| Formula | Space group | Functional | Volume [Å³ per atom] | observed |
|---|---|---|---|---|
| barium holmium nickel oxide (BaHo<sub>2</sub>NiO<sub>5</sub>) | Immm | r2SCAN+U | 13.5 | volume = 13.66 Å³/atom (diffraction) |
| Zr<sub>6</sub>CO<sub>2</sub> | P-31m | r2SCAN | 16.2 | - |
| AgOCN | P21/m | optB86b-vdW | 15.0 | volume = 14.89 Å³/atom (diffraction) |
| PdSbAs | Pmn2<sub>1</sub> | r2SCAN+rVV10 | 21.1 | - |
| RbHSeO<sub>4</sub> | P2<sub>1</sub>2<sub>1</sub>2<sub>1</sub> | r2SCAN+rVV10 | 15.4 | RbHSeO4 (P1): volume = 16.14 Å³/atom (diffraction) |
| platinum germanide (Pt<sub>5</sub>Ge) | C2/m | r2SCAN | 15.3 | - |
| scandium iridium oxide (ScIrO<sub>4</sub>) | P2/c | r2SCAN | 11.3 | - |
| Ge2Te3 | C2/c | r2SCAN | 36.2 | - |
| La-Cu-Al compound La<sub>2</sub>Cu<sub>2</sub>Al | Immm | r2SCAN | 22.5 | - |
| strontium calcium titanium oxide (SrCa<sub>3</sub>Ti<sub>4</sub>O<sub>12</sub>) | Pm | HSE06 | 11.3 | - |
| potassium platinum oxide (K<sub>2</sub>PtO<sub>2</sub>) | Immm | HSE06+D3 | 16.3 | - |
| InTeCl | P2<sub>1</sub>/c | r2SCAN+rVV10 | 30.9 | - |
| strontium indium nitride (Sr<sub>7</sub>In<sub>3</sub>N<sub>2</sub>) | Cmmm | r2SCAN | 30.0 | - |
| yttrium nickel arsenide (Y<sub>2</sub>Ni<sub>12</sub>As<sub>7</sub>) | P-6 | r2SCAN | 13.6 | - |
| Ba-Pt-In compound Ba<sub>3</sub>Pt<sub>4</sub>In<sub>4</sub> | Immm | r2SCAN | 25.3 | - |
| Rb2CdSnS4 | I-42m | HSEsol | 26.8 | - |
| Co-Ni compound Co<sub>3</sub>Ni<sub>4</sub> | I4/mmm | r2SCAN | 10.6 | - |
| HoPt4 | Imma | r2SCAN | 17.0 | - |
| ordered Ge<sub>0.75</sub>Si<sub>0.25</sub> | P-4m2 | r2SCANh | 21.9 | - |
| Ba2NiZn | R3m | r2SCAN+rVV10 | 34.6 | - |
| Ca<sub>4</sub>Sb<sub>2</sub>Te | I-42d | HSE06 | 30.5 | - |
| sodium hafnium telluride (NaHf<sub>3</sub>Te<sub>6</sub>) | P-3m1 | optB86b-vdW | 28.9 | - |
| titanium vanadium sulfide (TiVS<sub>3</sub>) | P2<sub>1</sub>/m | r2SCAN | 17.6 | - |
| Sc-Ni-In compound Sc<sub>3</sub>Ni<sub>2</sub>In<sub>3</sub> | P-62m | r2SCAN | 18.9 | - |
| Sr3Zr2O7 | I4/mmm | r2SCANh | 14.9 | - |
| magnesium uranium nitride (Mg<sub>3</sub>UN<sub>4</sub>) | I4/mmm | r2SCAN | 11.4 | - |
| HfZr2C2 | C2/c | r2SCAN | 15.5 | - |
| yttrium nickel antimonide (Y<sub>3</sub>Ni<sub>3</sub>Sb<sub>4</sub>) | I-43d | r2SCAN+rVV10 | 21.0 | - |
| Ca-Ni-Al compound CaNi<sub>2</sub>Al | Fm-3m | r2SCAN | 15.1 | - |
| GaSb<sub>3</sub>O<sub>6</sub> | Cmc2<sub>1</sub> | r2SCANh | 16.0 | - |
| Zr3In | P63/mmc | r2SCAN | 22.4 | Zr3In (Pm-3m): volume = 22.18 Å³/atom (diffraction) |
| calcium scandium oxide (CaSc<sub>2</sub>O<sub>4</sub>) | Cmcm | PBE0 | 11.8 | CaSc2O4 (Pnma): volume = 12.20 Å³/atom (diffraction) |